According to GGA-PBEsol, La2MoN2O2 (space group P-6m2) has a heat of formation of -1.75 eV per atom. At the GGA-PBEsol level, Cu2InScO4 (space group P-31m, #162) shows a hole conductivity effective mass (directional harmonic mean) of 2.936 m_0 and a relative energy E_rel (reference: P-3m1 ordering) of 18.57 meV atom⁻¹. At the PET-OMat-S (machine-learned potential) level, In3P2Sb (space group P3m1, #156) (remark: without LO-TO splitting) shows a highest phonon wavenumber at q = 0 (without LO–TO splitting) of 295 cm⁻¹. When In3P2Sb (alloy, F-43m) is measured, the highest zone-centre phonon is 295 cm⁻¹ (film, room-temperature Raman scattering). At the SevenNet-l3i5 (machine-learned potential) level, NaCuF2 (space group P4/mmm) shows an elastic stiffness c44 of 18.24 GPa, a Poisson's ratio from the Hill-averaged bulk and shear moduli of 0.396, a longitudinal wave velocity of the polycrystalline aggregate of 4.372 km/s, a polycrystalline transverse sound velocity of 1.815 km/s and a θD from the mean sound velocity of 266.3 K.